Computed values

Experiment gives La2Sn2O7 (Fd-3m) an optical gap of 3.93 eV (cubic, hydrothermal powder, 13 nm crystallites, from absorption edge, UV-vis diffuse reflectance). r2SCAN+rVV10 predicts that La2Sn2O7 pyrochlore has a theoretical widest gap near the Fermi level of 3.574 eV and a theoretical gap between filled and empty levels of 3.574 eV.

GGA-PBEsol gives K substituting for Ag (3-fold site) in Ag2VAsO6 (P-1) (1 in 8) a theoretical widest gap near the Fermi level of 1.278 eV and a theoretical gap between filled and empty levels of 1.278 eV.

MGGAC predicts that TlBr2I (C2/m) has a theoretical widest gap near the Fermi level of 2.149 eV and a theoretical gap between filled and empty levels of 2.149 eV.

r²SCAN predicts that neutral V_{Sc} (site 1 of 3) in Sc5AlN6 (Pmmm) (48 atoms/cell) (remark: doubtful: the moment doesn't fit the electron count, so bands are partly filled on this k-mesh) has a theoretical widest gap near the Fermi level of 0.869 eV and a theoretical gap between filled and empty levels of 0.000 eV.

HSE06+D3(BJ) gives neutral V_{I} (site 3 of 3) in ZrI2Cl (Amm2) (32 atoms/cell) a theoretical widest gap near the Fermi level of 0.366 eV and a theoretical gap between filled and empty levels of 0.000 eV.

HSE12s gives Mg3InAlO6 (R3m) a theoretical widest gap near the Fermi level of 4.595 eV and a theoretical gap between filled and empty levels of 4.595 eV.

PBEsol+D3(BJ) gives Al4P3As (P3m1) a theoretical widest gap near the Fermi level of 1.517 eV and a theoretical gap between filled and empty levels of 1.517 eV.

HSE predicts that neutral Te_{S} (site 1 of 3) in Zn6S3Se2Te (Cm) (36 atoms/cell) has a theoretical widest gap near the Fermi level of 2.023 eV and a theoretical gap between filled and empty levels of 2.023 eV.

r2SCAN+D3(BJ) gives CsCu3S2 (P-3m1) a theoretical widest gap near the Fermi level of 1.698 eV and a theoretical gap between filled and empty levels of 1.698 eV.

In experiments on undoped LaNbO4 (monoclinic fergusonite, C2/c), the band gap is 4.35 eV (powder, UV-vis diffuse reflectance). LDA gives Ge_{Nb} in fergusonite LaNbO4 (1 of 4 replaced) a theoretical widest gap near the Fermi level of 3.962 eV and a theoretical gap between filled and empty levels of 0.000 eV.

r2SCAN0 gives InGa5As4Sb2 (P3m1) a theoretical widest gap near the Fermi level of 1.043 eV and a theoretical gap between filled and empty levels of 1.043 eV.

GGA-PBEsol predicts that I_{Te} (site 3 of 4) in Mg3Zn5Se4Te4 (Pm) (1 of 8 replaced) has a theoretical widest gap near the Fermi level of 1.056 eV and a theoretical gap between filled and empty levels of 0.000 eV.

HISS gives S_{F} (site 1 of 3) in CaTiF5 (C2/c) (1 of 20 replaced) (remark: doubtful) a theoretical widest gap near the Fermi level of 1.564 eV.

DD-PBE0 gives neutral Li_{i} in Ba4NiO6 (R-3c) (44 atoms/cell) a theoretical widest gap near the Fermi level of 2.646 eV, a theoretical gap between filled and empty levels of 2.646 eV, a net spin moment of the cell of 1 μB and a largest spin moment on one atom of 0.850 μB.

HSE predicts that neutral Ge_{i} in Ge8S3Se5 (P1) (32 atoms/cell) has a theoretical widest gap near the Fermi level of 0.367 eV and a theoretical gap between filled and empty levels of 0.367 eV.

When undoped LaAlO3 (perovskite, R-3c) is measured, the band gap is 5.6 eV. DD-r2SCANH gives Rh substituting for Al in rhombohedral LaAlO3 (R-3c) (1 in 8) a theoretical widest gap near the Fermi level of 5.571 eV and a theoretical gap between filled and empty levels of 5.571 eV.

r²SCAN predicts that neutral V_{F} in Fr2LiAlF6 (P-3m1) (30 atoms/cell) has a theoretical widest gap near the Fermi level of 5.502 eV and a theoretical gap between filled and empty levels of 1.091 eV.

MGGAC predicts that In8P5As3 (P3m1) has a theoretical widest gap near the Fermi level of 1.432 eV and a theoretical gap between filled and empty levels of 1.432 eV.

HSE predicts that Al_{Sn} (site 1 of 3) in Sn3PtS4Se4 (P3m1) (1 of 9 replaced) (remark: doubtful: the k-mesh, or the interpolation on it, may be too coarse) has a theoretical widest gap near the Fermi level of 0.701 eV.

r2SCAN+D3(BJ)-ATM predicts that Zn4SSe3 (P3m1) has a theoretical widest gap near the Fermi level of 2.013 eV and a theoretical gap between filled and empty levels of 2.013 eV.

r2SCAN0 predicts that neutral Br_{Hg} in Ag2HgBr4 (I-42m) (35 atoms/cell) has a theoretical widest gap near the Fermi level of 2.339 eV, a theoretical gap between filled and empty levels of 0.916 eV, a net spin moment of the cell of 1 μB and a largest spin moment on one atom of 0.110 μB.

HSE predicts that neutral S_{Se} (site 2 of 2) in Pb7S3Se4 (C2/m) (42 atoms/cell) has a theoretical widest gap near the Fermi level of 0.814 eV and a theoretical gap between filled and empty levels of 0.814 eV.

DD-PBE0 predicts that K3BiAs6Se12 (P-3) has a theoretical widest gap near the Fermi level of 2.276 eV and a theoretical gap between filled and empty levels of 2.276 eV.

Experimentally, undoped Bi2Se2Te (alloy, R-3m) has a band gap of 0.25 eV (ARPES at 10-80 K). r²SCAN predicts that Sc_{Bi} in skippenite (Bi2Se2Te) (R-3m) (1 of 14 replaced) has a theoretical widest gap near the Fermi level of 1.257 eV and a theoretical gap between filled and empty levels of 1.257 eV.

r²SCAN predicts that Sc substituting for In in InAl3N4 (Cmmm) (1 in 4) has a theoretical widest gap near the Fermi level of 3.712 eV and a theoretical gap between filled and empty levels of 3.712 eV.

GGA-PBEsol predicts that AgTlS (Pnma) has a theoretical widest gap near the Fermi level of 0.292 eV and a theoretical gap between filled and empty levels of 0.292 eV.

revPBE0+SOC gives Sr2Bi2O7 (Imma) a theoretical widest gap near the Fermi level of 2.548 eV and a theoretical gap between filled and empty levels of 2.548 eV.

GGA-PBEsol gives Bi_{Se} (next to 3 Ba, 1 Ca and 2 Sn) in Ba2CaSnSe4 (P2/m) (1 of 16 replaced) a theoretical widest gap near the Fermi level of 0.983 eV and a theoretical gap between filled and empty levels of 0.000 eV.

HSE predicts that In_{Cd} (site 3 of 3) in Cd3HgZn4S8 (Pm) (1 of 6 replaced) (remark: doubtful: the run may have ended in a false, metastable or unconverged electronic or spin state) has a theoretical widest gap near the Fermi level of 1.885 eV.

HSE gives Sc3In2GaN6 (P-3m1) a theoretical widest gap near the Fermi level of 1.699 eV and a theoretical gap between filled and empty levels of 1.699 eV.

HSE predicts that K4PdP2S8 (P-1) has a theoretical widest gap near the Fermi level of 2.853 eV and a theoretical gap between filled and empty levels of 2.853 eV.

When undoped SrTiO3 (Pm-3m) is measured, the band gap is 3.2 eV (bulk). DD-RSH-CAM predicts that Se_{Ti} in cubic SrTiO3 (Pm-3m) (1 of 8 replaced) (remark: doubtful: the cell's symmetry or starting geometry may have kept it from a lower structure) has a theoretical widest gap near the Fermi level of 2.463 eV and a theoretical gap between filled and empty levels of 2.463 eV.